Simulation summary

SnO2 (space group Fd-3m) | GGA-PBE | volume per atom: 29.4 Å³/atom; vs experimental value: SnO2 (P42/mnm): volume 11.92 Å³/atom (diffraction)
Mo3WHf2N6 (space group P3m1), uniaxially strained by +0.8% along [0001] | GGA-PBEsol | volume per atom: 10.4 Å³/atom
VTi6C2N5 (space group R3m), (0001) plane strained biaxially by +1% | GGA-PBEsol | volume per atom: 9.5 Å³/atom
Li2Sr2CTe (space group Pmn21) | PET-OMat-S (machine-learned potential) | volume per atom: 23.2 Å³/atom